When an aluminum-on-tin substitution in SnHg₃Se₄ in I4̄2m, #121 (1-in-4 replacement) is calculated with HSE06, the calculated widest gap near the Fermi level is 0.450 eV and the calculated gap between filled and empty levels is 0.000 eV. When Cs₂PtF₄Cl₂ in I4/mmm, #139 is calculated with TASK, the calculated widest gap near the Fermi level is 2.564 eV and the calculated gap between filled and empty levels is 2.564 eV. When MgCd4Zn3S8 in Pm is calculated with DD-r2SCANH, the calculated widest gap near the Fermi level is 3.063 eV and the calculated gap between filled and empty levels is 3.063 eV. Measurements on undoped Cu2ZnGeS4 (I-4) find a band gap of 2.25 eV (single crystal, spectroscopic ellipsometry at room temperature). When Ca substituting for Zn in kesterite Cu2ZnGeS4 in I-4 (1 in 5) is calculated with r2SCAN0, the calculated widest gap near the Fermi level is 3.070 eV and the calculated gap between filled and empty levels is 3.070 eV. When CaMgRuH6 in F-43m is calculated with LMBJ, the calculated widest gap near the Fermi level is 3.327 eV and the calculated gap between filled and empty levels is 3.327 eV. When neutral selenium on the tellurium site (site 1 of 3) in Pb₂Sn₂SeTe₃ in P1, #1 (32-site supercell) is calculated with HSE06, the calculated widest gap near the Fermi level is 0.539 eV and the calculated gap between filled and empty levels is 0.539 eV. In experiments on HgSe (F-43m), the band gap is 0.0 eV (zero-gap material). We ran DD-r2SCANH+SOC on cinnabar-type HgSe in P3₂21, #154 and found that its calculated widest gap near the Fermi level is 1.595 eV and its calculated gap between filled and empty levels is 1.595 eV. When InAsS₄ in I4̄, #82 is calculated with DD-RSH-CAM, the calculated widest gap near the Fermi level is 3.525 eV and the calculated gap between filled and empty levels is 3.525 eV. We ran HSE06 on HgGa₄Sb₄Se in Cm, #8 and found that its calculated widest gap near the Fermi level is 0.492 eV and its calculated gap between filled and empty levels is 0.492 eV. We ran HSE06 on Mn2InTaO6 in R3 and found that its calculated widest gap near the Fermi level is 3.641 eV, its calculated gap between filled and empty levels is 3.641 eV and its largest spin moment on one atom is 4.373 μB. We ran HSE12s on neutral tellurium on the cadmium site (next to 1 S and 3 Te) in Cd₂Zn₂STe₃ in Pm, #6 (32-site supercell) and found that its calculated widest gap near the Fermi level is 0.832 eV. In experiments on In0.75Ga0.25P (P63mc), the band gap is 1.6 eV (nanostructure, 10 K, photoluminescence assigned to band-to-band emission). When a sulfur-on-phosphorus substitution (site 3 of 4) in In₃GaP₄ in Pm, #6 (1-in-16 replacement) is calculated with HSE06, the calculated widest gap near the Fermi level is 1.431 eV and the calculated gap between filled and empty levels is 0.000 eV. We ran vdW-DF-C09 on Sr₃AlO₄H in I4/mcm, #140 and found that its calculated widest gap near the Fermi level is 4.519 eV and its calculated gap between filled and empty levels is 4.519 eV. When a copper-on-cadmium substitution (site 2 of 2) in BeCd₃O₄ in Pmn2₁, #31 (1-in-12 replacement) is calculated with SCAN0, the calculated widest gap near the Fermi level is 2.832 eV, the calculated gap between filled and empty levels is 2.832 eV, the net spin moment of the cell is 1 μB and the largest spin moment on one atom is 0.823 μB. When neutral magnesium on the selenium site (next to 1 Mg and 3 Zn) in Mg₃Zn₃S₄Se₂ in Cm, #8 (36-site supercell) is calculated with r2SCAN0, the calculated widest gap near the Fermi level is 2.679 eV and the calculated gap between filled and empty levels is 2.679 eV. We ran HSE06 on a phosphorus-on-nitrogen substitution in Mg₂SnSiN₄ in I4̄2m, #121 (x_P = 5%) and found that its calculated widest gap near the Fermi level is 2.091 eV and its calculated gap between filled and empty levels is 2.091 eV. When Cs2PbZn2S4 in C2/m is calculated with PBEsol, the calculated widest gap near the Fermi level is 1.511 eV and the calculated gap between filled and empty levels is 1.511 eV. As measured, undoped CdAs2 (tetragonal, I4122) has a band gap of 1.0 eV. We ran HSE06 on Pd substituting for As in CdAs2 in I4122 (1 in 16) and found that its calculated widest gap near the Fermi level is 0.637 eV and its calculated gap between filled and empty levels is 0.000 eV. We ran SCAN on AgInSnTe₄ in I4̄, #82 and found that its calculated widest gap near the Fermi level is 0.758 eV and its calculated gap between filled and empty levels is 0.758 eV. When the neutral ruthenium vacancy in Ta₂RuNiSi₂ in R3m, #160 (24-site supercell) is calculated with PBEsol, the calculated widest gap near the Fermi level is 0.363 eV and the calculated gap between filled and empty levels is 0.000 eV. Measurements on undoped KCdCO3F (P-6m2) find an optical gap of 5.11 eV (powder, diffuse reflectance). We ran LDA on a chlorine-on-oxygen substitution in KCdCO₃F in P6̄c2, #188 (1-in-18 replacement) and found that its calculated widest gap near the Fermi level is 2.458 eV and its calculated gap between filled and empty levels is 0.000 eV. When neutral sulfur on the selenium site (site 3 of 3) in HgZnSSe in Cm, #8 (48-site supercell) is calculated with HSE06, the calculated widest gap near the Fermi level is 0.708 eV and the calculated gap between filled and empty levels is 0.708 eV. When an aluminum-on-gallium substitution in half-Heusler LiGaSi (1-in-16 replacement) is calculated with HSE06, the calculated widest gap near the Fermi level is 0.562 eV and the calculated gap between filled and empty levels is 0.562 eV. When a sheet of MnS2 is calculated with HSE06, the calculated widest gap near the Fermi level is 0.800 eV, the calculated gap between filled and empty levels is 0.800 eV and the largest spin moment on one atom is 3.441 μB. We ran r2SCAN+rVV10 on a tin-on-copper substitution in wurtzite-stannite Cu₂HgSiS₄ (1-in-8 replacement) and found that its calculated widest gap near the Fermi level is 0.745 eV and its calculated gap between filled and empty levels is 0.000 eV. We ran HSE06 on NaLi₂InF₆ in R3, #146 and found that its calculated widest gap near the Fermi level is 7.599 eV and its calculated gap between filled and empty levels is 7.599 eV. We ran HSE06 on a carbon-on-phosphorus substitution in a sheet of CaPS₃ (1-in-6 replacement) (remark: doubtful: the cell's symmetry or starting geometry may have kept it from a lower structure) and found that its calculated widest gap near the Fermi level is 2.550 eV, its calculated gap between filled and empty levels is 1.055 eV and its largest spin moment on one atom is 0.198 μB. We ran DD-r2SCANH on Ca₂CrTaO₆ in C2/m, #12 (remark: not the ground state) and found that its calculated widest gap near the Fermi level is 4.331 eV, its calculated gap between filled and empty levels is 4.331 eV and its largest spin moment on one atom is 2.570 μB. Measurements on undoped LaNbO4 (monoclinic fergusonite, C2/c) find a band gap of 4.35 eV (powder, UV-vis diffuse reflectance). When a gallium-on-niobium substitution in fergusonite LaNbO₄ in C2/c, #15 (1-in-4 replacement) is calculated with r2SCAN+rVV10, the calculated widest gap near the Fermi level is 3.494 eV and the calculated gap between filled and empty levels is 0.594 eV. We ran HSE06 on the neutral selenium vacancy (site 2 of 2) in Cd₂SSe in P1̄, #2 (36-site supercell) and found that its calculated widest gap near the Fermi level is 0.651 eV and its calculated gap between filled and empty levels is 0.000 eV. In the lab, undoped Cu2HgGeS4 (high-temperature orthorhombic, Pmn21) shows a band gap of 1.6 eV. We ran HSEsol on a molybdenum-on-germanium substitution in stannite-type Cu₂HgGeS₄ (1-in-5 replacement) (remark: doubtful) and found that its calculated widest gap near the Fermi level is 0.737 eV. We ran LC-ωPBE on MgScGaS₄ in Imma, #74 and found that its calculated widest gap near the Fermi level is 6.197 eV and its calculated gap between filled and empty levels is 6.197 eV.